Calculated properties

At the r2SCAN meta-GGA level, the 99Ru Mössbauer spectrum of Rb2NaRuF6 (space group Fm-3m) shows an isomer shift against Ru metal (Ru) of -0.75 mm/s, a quadrupole coupling (Ru) of -1.85 mm/s, a field gradient Vzz (Ru) of -23.8 ×10²¹ V/m² and a field gradient's asymmetry (Ru) of 0.00.
At the r²SCAN+U level, Cs2FeO4 (space group Pnma) shows a shear modulus of 12.4 GPa, a Young's modulus of 32.0 GPa, a Poisson ratio of 0.30, a density of 4.36 g/cm³, a hydrostatic bulk modulus of 26.0 GPa and a universal anisotropy index of 0.00.
At the r2SCAN meta-GGA level, Sr2Rh3AgSb4 (space group P-4m2) shows an interband ε2 (0.5 eV) of 61, an interband ε2 (0.75 eV) of 38, an interband ε2 (1 eV) of 25, an interband ε2 (1.25 eV) of 19, an interband ε2 (1.5 eV) of 13 and an interband ε2 (2 eV) of 7.5.
At the r2SCAN meta-GGA level, BaCu2Ga2Al (space group Cmcm) shows a shear modulus of 50.7 GPa, a Young's modulus of 125 GPa, a Poisson ratio of 0.23, a density of 6.38 g/cm³, a hydrostatic bulk modulus of 76.7 GPa and a universal anisotropy index of 0.08.
According to r2SCAN meta-GGA, Ti2PS (space group R3m) has a resistivity times mean free path along worst axis of 13.2 ×10⁻¹⁶ Ω m².
According to r²SCAN+rVV10, Rb3I2Br (space group Immm) has an electron mass (along c) of 0.36 m_e, an electron mass (along b) of 0.36 m_e and an electron mass (along a) of 0.37 m_e.
According to r2SCAN meta-GGA, LiNpHfS4 (space group Imma) has a plasma frequency of 0.26 eV, a rms Fermi velocity of 1.54 ×10⁵ m/s, a lowest plasma frequency of 0.17 eV, a highest plasma frequency of 0.33 eV, a resistivity times mean free path along best axis of 721 ×10⁻¹⁶ Ω m² and a spin polarisation of current of 95 %.
According to r2SCAN meta-GGA, Mn3AsN (space group I4/mcm) has a volume of 14 Å³/atom.
According to r2SCAN meta-GGA, Pb3Zr2TiO9 (space group Cm) has a bulk over shear modulus of 2.49, a longitudinal sound speed of 4.89 km/s, a transverse sound speed of 2.50 km/s, a mean sound speed of 2.80 km/s, a Debye temperature of 345 K and a minimum lattice thermal conductivity of 0.94 W/(m K).
According to r²SCAN+U, Sr2VMoO6 (space group Cmme) has an energy above hull of 19 meV/atom and a density of 5.70 g/cm³.
According to r2SCAN meta-GGA, Sr2NiCuSn4 (space group Amm2) has a colour CIELAB (L*) of 73, a colour CIELAB (a*) of 0.00, a colour CIELAB (b*) of -3 and a colour CIELAB (C*) of 3.
According to r2SCAN meta-GGA, MgPd2Ga2 (space group P4/mbm) has a volume of 16 Å³/atom.
According to r2SCAN meta-GGA, La2CuAl6Si4 (space group R-3m) has a unscreened plasma energy of free electrons of 3.63 eV, a least unscreened plasma energy over polarisations of 1.76 eV, a lowest plasmon of 14.63 eV, a sunlight absorbed by an opaque piece of 50 %, a daylight through a 10 nm film of 23 % and a width of hyperbolic range of 0.00 eV.
At the r²SCAN+rVV10 level, C28H22Cl4N2Pt (space group P-1) shows a gap slope with pressure of 4.0 meV/GPa, a calculated gap slope with log volume of -0.04 eV, a calculated least direct gap slope with log volume of -0.04 eV and a hydrostatic bulk modulus of 10.1 GPa.
At the r²SCAN+rVV10 level, K3BAs2 (space group C2/c) shows a nearest neighbours (B–As) of 1.87 Å and a nearest neighbours (K–B) of 3.08 Å.
According to r2SCAN meta-GGA, AgAu5Sb (space group P4/mmm) has an elastic constant (C11) of 127 GPa, an elastic constant (C12) of 100 GPa, an elastic constant (C13) of 106 GPa, an elastic constant (C33) of 131 GPa, an elastic constant (C44) of 24.8 GPa and an elastic constant (C66) of 24.1 GPa.
At the r2SCAN meta-GGA level, BaLaPd10 (space group Pmmm) shows a nearest neighbours (Pd–Pd) of 2.67 Å, a nearest neighbours (La–Pd) of 3.03 Å and a nearest neighbours (Ba–Pd) of 3.20 Å.
At the r2SCAN meta-GGA level, ZrTaFe (space group Imma) shows a mean Bader basin volume (Zr) of 15.3 Å³, a mean Bader basin volume (Ta) of 19.9 Å³ and a mean Bader basin volume (Fe) of 16.9 Å³.
According to r²SCAN+rVV10, Cd3SeS2 (space group Fdd2) has a gap slope with pressure of 38.2 meV/GPa, a calculated gap slope with log volume of -2.29 eV, a calculated least direct gap slope with log volume of -2.29 eV and a hydrostatic bulk modulus of 59.9 GPa.
At the r2SCAN meta-GGA level, cubic Ti2C shows an interband ε2 (3 eV) of 8.8 and an interband ε2 (5 eV) of 8.9.
At the r2SCAN meta-GGA level, Ag2F5 (space group C2/m) shows a volume of 14 Å³/atom. Experimentally, Ag2F5 (P-1) has a volume of 13.96 Å³/atom (diffraction).
According to r2SCAN meta-GGA, TiVWIr (space group F-43m) has a calculated band gap with spin-orbit coupling of 0.00 eV.
According to r2SCAN meta-GGA, Sc2Hf3ZrN6 (space group C2/m) has a field gradient Vzz (Sc) of -0.14 ×10²¹ V/m², a field gradient's asymmetry (Sc) of 0.76, a quadrupole coupling size (Sc) of 0.762 MHz, a highest NQR line (Sc) of 0.153 MHz, a field gradient Vzz (Zr) of 0.30 ×10²¹ V/m² and a field gradient's asymmetry (Zr) of 0.98.
According to r²SCAN+rVV10, InSn4Se5 (space group Immm) has an absorption of a small sphere in water (400 to 700 nm) of 9.2 μm²/μm³ and an absorption of a small sphere in water (700 to 1350 nm) of 3.3 μm²/μm³.